First-principles data

With r2SCAN, we obtain for Al17P18H3 (space group #8) a ΔHf of -0.64 eV atom⁻¹.
With r2SCAN+rVV10, we obtain for RhSiSe3 (space group R-3) a ΔHf of -0.50 eV atom⁻¹.
With r2SCAN+D4, we obtain for TaTeSe (space group C2/m) a ΔHf of -0.66 eV atom⁻¹.
Calculations on SnSi2S6 (space group #43) with r2SCAN+rVV10 yield a ΔHf of -0.64 eV atom⁻¹.
Calculations on ErPt (space group P63/mmc) with PBEsol yield a ΔHf of -1.22 eV atom⁻¹. Experimentally, ErPt (Pnma) has a formation enthalpy of -1.23 eV/atom (powder, direct synthesis calorimetry).
Calculations on Sc2NiGe6 (space group #65) with r2SCAN yield a ΔHf of -0.44 eV atom⁻¹.
Calculations on LiCa2AlSi2 (space group Pmc21) with r2SCAN yield a ΔHf of -0.52 eV atom⁻¹.
With r2SCAN, we obtain for Heusler Pd2TiSn (space group Fm-3m) a ΔHf of -0.61 eV atom⁻¹.
With r2SCAN+rVV10, we obtain for CaLa7Si8Te24 (space group #146) a ΔHf of -0.88 eV atom⁻¹.
With r2SCAN, we obtain for Sc4TaC4 (space group #12) a ΔHf of -0.70 eV atom⁻¹.
Calculations on Co2Al3Te8 (space group P-3m1) with r2SCAN+rVV10 yield a ΔHf of -0.27 eV atom⁻¹.
With r2SCAN, we obtain for KTi10O2N9 (space group #166) a ΔHf of -2.08 eV atom⁻¹.
With HSE06, we obtain for CsK2BiO3 (space group #198) a ΔHf of -1.33 eV atom⁻¹.
Calculations on TaMo5N9 (space group #8) with r2SCAN yield a ΔHf of -0.67 eV atom⁻¹.
With HSE06, we obtain for MgZnSnIrSbO8 (space group #19) a ΔHf of -1.52 eV atom⁻¹.
With r2SCAN, we obtain for K2BaAl3Si3 (space group #193) a ΔHf of -0.21 eV atom⁻¹.
With r2SCAN, we obtain for Hf6PtC4Cl3 (space group #12) a ΔHf of -1.31 eV atom⁻¹.
Calculations on Y5Ta2O12 (space group #12) with r2SCAN yield a ΔHf of -3.63 eV atom⁻¹.
With r2SCAN+rVV10, we obtain for Hf3Ga2Ge2SiTe (space group #119) a ΔHf of -0.60 eV atom⁻¹.
Calculations on Mg6NiFeO8 (space group #139) with r2SCAN+U yield a ΔHf of -2.62 eV atom⁻¹.
Calculations on TiNb2B6 (space group #166) with r2SCAN yield a ΔHf of -0.83 eV atom⁻¹.
Calculations on Sc3MgN (space group Pm-3m) with r2SCAN+rVV10 yield a ΔHf of -0.93 eV atom⁻¹.
Calculations on MgBr4Cl5 (space group #1) with r2SCAN+rVV10 yield a ΔHf of -0.70 eV atom⁻¹.
Calculations on MgMo3Te4 (space group #2) with r2SCAN yield a ΔHf of -0.43 eV atom⁻¹.